Calculated properties

Formula  Space group  System  Theory  Remark  Result  expt.
Pd6BBi2  Fm-3m  (111) surface, 19.3 Å film  vdW-DF  -  work function 4.4 eV  -
BeAs2 (100)  P2_1/c  film thickness 8.4 Å  r2SCAN  -  calculated smallest direct gap 1.395 eV  -
InAgLaMg (110)  F-43m  film thickness 7.7 Å  optB86b-vdW  -  density of states within about 0.2 eV of the Fermi level 0.603 states/eV per atom  -
FrGaS2  C2/c  (001) surface, 10.9 Å film  PBEsol  -  calculated smallest direct gap 2.557 eV  -
ScVO4  C2/c  Ag substituting for V, 1 in 4  r2SCAN  doubtful: two programs disagree under PBEsol  substitution energy 12.0 eV  -
SrPtCuGa2  P4/nmm  -  PBEsol  -  density of states within about 0.4 eV of the Fermi level 0.465 states/eV per atom  -
Al3RuHf2  R-3m  neutral point defect C_i, 24-site supercell, all Δμ = 0 relative to the elemental phases  PET-OMat-S (machine-learned potential)  -  defect formation energy 1.1 eV  -
Si  Ia-3  V substituting for Si, 1 in 64  rMS-RPBEl  doubtful: the moment doesn't fit the electron count, so bands are partly filled on this k-mesh  net spin moment of the cell 2.503 μB; largest spin moment on one atom 1.987 μB  -
Ga3PtNb2  P6_3/mmc  -  PBEsol  -  lowest optical phonon at the zone centre (negative if imaginary) 58.28 cm⁻¹  -
barium iron tantalate  Fm-3m  neutral point defect V_Fe, 40-atom simulation cell  MS-B86bl  not the ground state  calculated widest gap near the Fermi level 0.263 eV; calculated gap between filled and empty levels 0.000 eV  -
HgMgSe2  P2_1/m  point defect Ag_Hg, substituted fraction x = 1/8  HSE06  -  calculated widest gap near the Fermi level 0.799 eV; calculated gap between filled and empty levels 0.000 eV  -
Ga3CuIr4  I4/mmm  -  PET-OMat-S (machine-learned potential)  -  energy of formation -0.3 eV/atom  -
In8P3As5  P3m1  neutral point defect V_As (site 2 of 5), 48-atom simulation cell  PBEsol  doubtful  net spin moment of the cell 0.333 μB; largest spin moment on one atom 0.029 μB  -
AgPd8Fe2  C2/m  -  MACE-MPA-0 (machine-learned potential)  -  lowest optical phonon at the zone centre (negative if imaginary) 85.36 cm⁻¹  -
WCrN2 (11-20)  R3m  film thickness 4.3 Å  r2SCAN  not the ground state  density of states within about 0.2 eV of the Fermi level 0.499 states/eV per atom; spin polarisation near the Fermi level 40.00 %  -
Nb5Mn  P4/mmm  -  MACE-MPA-0 (machine-learned potential)  -  elastic constant C44 15.79 GPa; Poisson's ratio (Hill average) 0.421; longitudinal speed of sound in a polycrystal 5.113 km/s; transverse speed of sound in a polycrystal 1.886 km/s; elastic Debye temperature 248.0 K  -
Pb7STe6  C2/m  neutral S interstitial, 42-atom cell, from the pure elements  HSE06  doubtful: it includes the strain energy of another functional's geometry  defect formation energy 1.0 eV  -
CoZrSi3 (100)  Cmmm  film thickness 7.6 Å  PBEsol  -  work function 4.6 eV  -
GaInPAs (010)  Pmm2  film thickness 18.3 Å  r²SCAN+rVV10  -  ionization energy 5.1 eV  -
Sr4Li4AsP3  Pm  -  PBEsol  -  bulk modulus 45 GPa  -
Al3Co2Mn  P4/mmm  neutral point defect V_Al (14-fold site), 24-site supercell, all Δμ = 0 relative to the elemental phases  r2SCAN  doubtful: it includes the strain energy of another functional's geometry  defect formation energy 2.9 eV  -
Y3Sb2Se (11-20)  P-3m1  film thickness 8.5 Å  N12  -  density of states within about 0.2 eV of the Fermi level 0.456 states/eV per atom  -
Hf2CuGe  P21/m  (100) surface, 9.9 Å film  PET-OMat-S (machine-learned potential)  -  surface energy 1.6 J/m2  -
Ga8Pt6Si (0001)  R-3  film thickness 10.5 Å  r²SCAN+SOC  -  calculated band gap 0.0 eV  -
FeCaO2Cl (100)  C2/m  film thickness 4.7 Å  HSE03  not the ground state; doubtful: the run may have ended in a false, metastable or unconverged electronic or spin state  largest spin moment on one atom 3.179 μB  -
quartz (silica)  P3_121  neutral point defect Cu_i, 27-atom simulation cell  PBEsol  -  net spin moment of the cell 1 μB; largest spin moment on one atom 0.238 μB  -
Sn5Ge9  Cm  neutral point defect Ge_Sn (site 5 of 5), 42-atom cell, Ge-rich growth conditions  LAK  doubtful: it includes the strain energy of another functional's geometry  defect formation energy -0.1 eV  -
Mn3Hf2Ge (10-10)  P6_3/mmc  film thickness 4.3 Å  PBEsol  -  mean distance to the nearest neighbour 2.401 Å; distance between the film's outermost nuclei 3.298 Å; shortest distance between two atoms 2.058 Å  -
SrLaAgSe3  P21/m  (001) surface, 9.7 Å film  HSE06  -  ionization energy 5.3 eV  -
MoLaO4 (010)  C2/c  film thickness 11.4 Å  PBEsol  -  surface energy 0.9 J/m2  -
AuCu3-type Tl3Tb  -  -  PET-OMat-S (machine-learned potential)  not the ground state  volume 27 Å³/atom  volume 25.66 Å³/atom (diffraction)
CoCuSnBi  P3m1  (11-20) surface, 6.1 Å film  PBEsol  -  work function 4.4 eV  -